First-principles data

We ran PBE+D3 on 2H-gallium monoarsenide and found that its volume is 23.5 Å^3/atom. When GaAs (F-43m) is measured, the volume is 22.59 Å³/atom (diffraction).
We ran DFT-PBE on willemite-II Si3N4 in I-43d (at 15 GPa) and found that its volume is 9.2 Å^3/atom. In the lab, Si3N4 (P63/m) at ambient pressure shows a volume of 10.39 Å³/atom (150 K, diffraction).